DFT results

| compound | space group | expt. | functional | remark | result |
|---|---|---|---|---|---|
| Bi3SbS3 | P2_1/m, #11 | - | WC | - | computed energy gap 0.67 eV |
| Ga5Al3N6As2 | Cm, #8 | - | PET-OMat-S (machine-learned potential) | - | cell volume per atom 13.8 Å3/atom |
| SeO2 | Pmc2_1, #26 | SeO2 (P42/mbc): volume 14.75 Å³/atom (286 K, diffraction) | MACE-MPA-0+D3(BJ) (machine-learned potential) | - | cell volume per atom 14.8 Å3/atom |
| Ba2AgIn4Al3 | P-4m2, #115 | - | HSE06 | without LO-TO splitting | ω_max(Γ) 278 cm⁻¹ |